Computed values

| formula | space group | case | functional | remark | result | experiment |
|---|---|---|---|---|---|---|
| rock-salt tin monoselenide | - | (110) surface, slab thickness = 6.3 Å | WC | - | computed band gap 0.00 eV | bulk SnSe (Pnma): band gap 0.9 eV (approximate) |
| TiNiSn (titanium nickel tin) | I-4m2, tetragonal | biaxially strained by +0.75% in the (001) plane | GGA-PBEsol | - | computed max. energy gap near EF 0.414 eV; computed HOMO-LUMO energy gap ΔEHL 0.414 eV | - |
| TaNb2P3 (tantalum niobium phosphide) | Cm, monoclinic | V(Nb)^{0} center (site 2 of 4), 36-atom supercell | WC | doubtful | net spin magnetization integrated over the cell 0.014 μ_B; largest local magnetic moment (spin contribution) 0.002 μ_B | - |
| HfPdBi intermetallic | I4mm, tetragonal | (110) surface, slab thickness = 14.3 Å | rev-vdW-DF2 | - | work function 4.16 eV | - |
| Na6ZnSn2 | C2/m | Sb substituting for Sn, 25% Sb | r²SCAN | - | electronic DOS in a window of about ±0.4 eV centered on the Fermi energy 0.200 states/eV per atom | - |
| BiGaO3 (bismuth gallium oxide) | R3c, rhombohedral | - | GGA-PBE | - | unit cell dimension a 5.595 Å; lattice parameter c 13.96 Å; mass per unit volume 8.602 g/cc; mean nearest-neighbour distance 2.032 Å; average distance between Bi and its 6 nearest neighbours 2.413 Å | - |
| NaLiTaNbO6 | R3 | - | SevenNet-0 (machine-learned potential) | - | elastic modulus C44 18.88 GPa; maximum phonon frequency at Γ (simulation cell) 766.3 1/cm; energy of mixing ΔE_mix (reference states: NaLiNb2O6 and NaLiTa2O6, both in space group R3) 2.481 meV per atom; isotropic Poisson ratio (VRH) 0.303; polycrystalline P-wave velocity 4.578 km/s; transverse elastic wave velocity in the polycrystal 2.435 km/s | - |
| α-Si3N4 | P31c | - | HSE06+D3(BJ) | - | computed max. energy gap near EF 6.126 eV; computed HOMO-LUMO energy gap ΔEHL 6.126 eV | optical gap 5.6 eV (powder, diffuse reflectance edge) |
| In2AlP3 | P3m1 | (11-20) surface, 6.2 Å film | HSE | - | E_vac − E_CBM 4.49 eV | - |
| Li2HCl | R-3m, rhombohedral | (10-10) surface, slab thickness = 6.7 Å | r²SCAN | - | surface energy 0.41 J m⁻² | - |
| ZnSnSi2O7 | C2, monoclinic | Sb(Si) center, site fraction 1/6 | GGA-PBE | - | largest local magnetic moment (spin contribution) 0.214 μ_B | - |
| Ga2Al3As3Sb2 | P1, triclinic | Al(Ga)^{0} center (next to 3 As and 1 Sb), 30-atom cell, chemical potentials of the pure elements | GGA-PBE | - | formation energy E_f -0.21 eV | - |